Simulation summary

PtNbSe4 (space group P2/m, no. 10) by vdW-DF-cx => volume 21.9 Å³/atom
HfNb3V2N6 (space group P3m1, no. 156) by r2SCAN+SOC => volume 10.1 Å³/atom
CdPtSn2O6 (space group Cmmm) by r2SCAN => volume 12.6 Å³/atom
double perovskite Ba2ScTaO6 (space group Fm-3m) by SCAN+rVV10 => volume 13.9 Å³/atom
strontium hexafluorotitanate (space group R-3, no. 148) by mBEEF => volume 19.8 Å³/atom
RbAuSeS2 (space group C2/c, no. 15) by r2SCAN => volume 29.2 Å³/atom
VNi5 (space group F-43m, no. 216) by SevenNet-0 (machine-learned potential) => volume 11.5 Å³/atom
rutile tungsten dioxide (space group P42/mnm, no. 136) by TM => volume 11.2 Å³/atom; vs experiment: WO2 (P21/c): volume = 11.09 Å³/atom (diffraction)
Mo2SnP (space group Pmn21) by PBEsol => volume 16.6 Å³/atom
Zr2ZnGe (space group P4/mmm, no. 123) by PBEsol => volume 18.0 Å³/atom
ScInW2N6 (space group Pm, no. 6), under biaxial strain of -1% in the (100) plane by HSEsol => volume 13.7 Å³/atom
Zr4RhGa (space group I422, no. 97) by HSE12s => volume 19.8 Å³/atom
TiAgIn (space group F-43m, no. 216) by SG4 => volume 20.4 Å³/atom
WRuPtNi (space group I-4m2, no. 119) by PET-OMat-S (machine-learned potential) => volume 14.0 Å³/atom
Au2CdSnSeTe3 (space group Cm, no. 8) by PBEsol => volume 31.0 Å³/atom
Rb3AuC4N4 (space group R3c, no. 161) by PET-OMat-S (machine-learned potential) => volume 23.2 Å³/atom
Na3TaSe4 (space group I-42m, no. 121) by vdW-DF-cx => volume 32.1 Å³/atom
GaAl4N2P3 (space group I-4m2, no. 119), under biaxial strain of -1.6% in the (001) plane by LDA => volume 15.2 Å³/atom
Rb2MnSnS4 (space group I-42m, no. 121) by r2SCAN => volume 27.0 Å³/atom
GaAl2P3 (space group P3m1, no. 156), at 4 gigapascals by WC => volume 19.8 Å³/atom
HfPt3B (space group Pm-3m) by r2SCAN => volume 15.3 Å³/atom
LuTaN2O (space group Ima2, no. 46) by r2SCAN => volume 12.1 Å³/atom
Ni3Ag (space group Pm-3m) by rVV10 => volume 12.8 Å³/atom
TiW2Ga (space group P4/mmm, no. 123) by PET-OMat-S (machine-learned potential) => volume 15.8 Å³/atom
In3GaN2Sb2 (space group Cm, no. 8) by PBEsol => volume 22.0 Å³/atom
CuAgCdSnS4 (space group I-4, no. 82) by PBEsol+D3(BJ)+U => volume 21.5 Å³/atom
MgZn3Te2SSe (space group Amm2, no. 38) by LDA => volume 24.8 Å³/atom
TiSiC2 (space group P-4m2, no. 115) by SCAN => volume 11.7 Å³/atom
CsAgPo (space group P4/nmm, no. 129), under biaxial strain of +2% in the (001) plane by PBEsol+D3(BJ)-ATM+SOC => volume 34.7 Å³/atom
Fr2Li3I5 (space group C2/m) by SOGGA => volume 37.7 Å³/atom
Hf4N (space group Pm-3m) by LDA => volume 17.0 Å³/atom
Cu3AsTe4 (space group I-42m, no. 121), uniaxial strain ε = -2% along [100] by PET-OMat-S (machine-learned potential) => volume 27.1 Å³/atom